DFT-r2SCAN predicts that Nb2Rh (I4/mcm) has a volume per atom of 17.1 Å³/atom.

optB88-vdW predicts that ZrTiTe4 (P2/m) (ε_[001] = -1%, uniaxial) has a volume per atom of 29.0 Å³/atom.

MACE-MPA-0 (machine-learned potential) gives Cs2Ag2SiC3 (Pmm2) a volume per atom of 33.6 Å³/atom.

DFT-r2SCAN gives copper(I) tetrachloroaluminate (CuAlCl4) (I-4) a volume per atom of 24.9 Å³/atom. In the lab, CuAlCl4 (Pna21) shows a volume of 25.06 Å³/atom (293 K, diffraction).

DFT-r2SCAN gives AuIrTe2 (R-3m) a volume per atom of 27.2 Å³/atom.

DFT-HSE06 gives Ba3GeO5 (P-43m) a volume per atom of 19.1 Å³/atom.

mBEEF predicts that K2AcSbSe4 (P2/m) has a volume per atom of 32.2 Å³/atom.

GAM gives WMo3 (Cmmm) a volume per atom of 15.8 Å³/atom.

DFT-r2SCAN predicts that TaSi2C3 (Imm2) has a volume per atom of 11.5 Å³/atom.

HISS gives Ga4Si (I4/m) a volume per atom of 17.4 Å³/atom.

DFT-PBEsol predicts that Mg2ZrPt3 (P4/mmm) has a volume per atom of 16.1 Å³/atom.

DFT-PBEsol gives Ca2Au2AsP (P3m1) a volume per atom of 21.0 Å³/atom.

DFT-PBEsol gives B2 CoFe (Pm-3m) (-1.2% (110) biaxial strain) a volume per atom of 10.8 Å³/atom. When unstrained CoFe (Pm-3m) is measured, the volume is 11.66 Å³/atom (diffraction).

PET-OMAD-S (machine-learned potential) predicts that CaSiN2 (I-42d) has a volume per atom of 11.9 Å³/atom. In experiments on CaSiN2 (Pbca), the volume is 12.11 Å³/atom (150 K, diffraction).

revPBE0 gives KNaS (P4/nmm) a volume per atom of 29.2 Å³/atom.

SevenNet-l3i5 (machine-learned potential) predicts that CsIBr6 (R-3m) has a volume per atom of 43.7 Å³/atom.